DFT results

Compound & Symmetry & System & Theory & Remark & Result & experimental value \\
\hline
VTaO4 & P-421m & on the lattice of TaNbO4 & PBE+U & - & net magnetic moment μ 0.33 μB/atom & - \\
Sn4CuAu2Co & P2/m & - & SevenNet-l3i5 (machine-learned potential) & - & bulk elastic modulus 82 GPa & - \\
TaZrN2 & P-3m1 & - & PET-OMat-S (machine-learned potential) & - & volume 11.8 Å³/atom & - \\
HfZr3Se8 & Amm2 & - & SevenNet-0 (machine-learned potential) & - & heat of formation -1.18 eV atom⁻¹ & - \\
Ni2Lu5Sb & I4/mcm & - & GGA-PBE & - & net magnetic moment μ 0.00 μB/atom & - \\
WMoO6 & P4/mmm & at 10 GPa & SevenNet-0 (machine-learned potential) & - & volume 13.7 Å³/atom & - \\
InAl5AsSb5 & Cm & - & GGA-PBE & - & electron band mass 0.06 m0 & - \\
Nb3TaC4 & Pm-3m & - & GGA-PBEsol & - & heat of formation -0.68 eV atom⁻¹ & - \\
Si3C & R3m & -3% uniaxial strain along [0001], other dimensions held & GGA-PBE & doubtful & elastic strain energy 13.42 meV/atom & - \\
ZrS2O6 & Pa-3 & - & DFT-LDA & - & hole effective mass (harmonic mean over directions) 2.381 m0 & - \\
Cd4S3Se & C2/m & - & r²SCAN & - & volume 21.1 Å³/atom & - \\
La2K2SiC3O12 & Pm & +2.25% biaxial strain in the (001) plane, other dimensions held & GGA-PBEsol & - & electron band mass 0.93 m0 & - \\
PtSb & F-43m & - & GGA-PBEsol & - & heat of formation -0.06 eV atom⁻¹ & PtSb (P63/mmc): formation enthalpy -105 kJ/mol (298.15 K, direct synthesis calorimetry) \\
HfGe2SiO8 & Pm & +1.6% biaxial strain in the (001) plane & GGA-PBEsol & - & longest Hf bond length in the first coordination shell 2.108 angstrom; strain along the (001) plane normal -1.681 % & - \\
LaNiGa2 & Cmmm & at 12 GPa & GGA-PBEsol & - & volume 17.3 Å³/atom & - \\
Ge2SeCTe5 & P3m1 & - & rev-vdW-DF2 & - & heat of formation 0.45 eV atom⁻¹ & - \\
Sn2TiS3Se3 & - & 2D sheet, +1% uniaxial strain along a shortest lattice vector, other dimensions held & HSE & doubtful & ionization potential 6.64 eV & - \\
Cd3Mg4O7 & Imm2 & - & r²SCAN & - & hole effective mass (harmonic mean over directions) 1.502 m0 & - \\
SbB2N3 & Fmm2 & - & vdW-DF-cx & - & calculated Eg 0.00 eV & - \\
Co6Nb7 μ phase & - & +1% biaxial strain in the (0001) plane & GGA-PBE & - & calculated Eg 0.00 eV & - \\
CoMnSb6 & C2/m & - & DFT-LDA & doubtful: it includes the strain energy of another functional's geometry & heat of formation -0.02 eV atom⁻¹ & - \\
WMoS3Te & P3m1 & +1.5% shear strain between [1-100] and [0001] & PET-OMat-S+D3(BJ) (machine-learned potential) & - & elastic strain energy 0.224 meV/atom; σ_shear 0.243 GPa & - \\
V2Ti3CN4 & R3m & at 9 GPa & SevenNet-l3i5 (machine-learned potential) & - & volume 9.0 Å³/atom & - \\
Co7Fe & P4/mmm & -1% uniaxial strain along [100] & vdW-DF-C09 & - & net magnetic moment μ 1.70 μB/atom & - \\
AlCd4Sr5 & P4/mmm & - & SevenNet-l3i5 (machine-learned potential) & - & volume 33.1 Å³/atom & - \\
Ag2InGaTe4 & Fmm2 & - & DFT-LDA & - & heat of formation -0.19 eV atom⁻¹ & - \\
GeBi2S2Te2 & I-4m2 & - & PET-OMat-S (machine-learned potential) & - & volume 28.6 Å³/atom & - \\
BaFCl & F-43m & at 2 GPa & PBE+D3 & - & calculated lowest direct bandgap 6.094 eV & - \\
Mg4As2S & P3m1 & - & DFT-LDA & - & volume 26.5 Å³/atom & - \\
cubic CoSrO3 & - & -3% biaxial strain in the (001) plane & rSCAN & - & electronic density of states near the Fermi level (within about 0.2 eV) 0.550 states/eV per atom; DOS spin polarization near EF -69.31 %; maximum local spin moment 2.087 μB; elastic strain energy 11.78 meV/atom; average in-plane stress (σxx + σyy)/2 (tensile > 0) -6.977 GPa & unstrained CoSrO3 (cubic perovskite, Pm-3m): ordered moment 2.1 μB (polycrystal, for Co, electrochemical synthesis) \\
Bi2Sb2Te3Se3 & - & 2D sheet, +0.8% biaxial strain in its plane & GGA-PBE & - & mean nearest-neighbor separation 2.904 angstrom; distance between the outermost atomic planes 7.613 angstrom; minimum first-shell distance around Sb 2.695 angstrom; longest Sb bond length in the first coordination shell 3.396 angstrom & - \\
CaAg4Cd2Sn & R-3m & - & PET-OMAD-S (machine-learned potential) & - & C11 103.4 GPa; C12 57.82 GPa; C13 51.47 GPa; C33 71.51 GPa; C44 1.61 GPa & - \\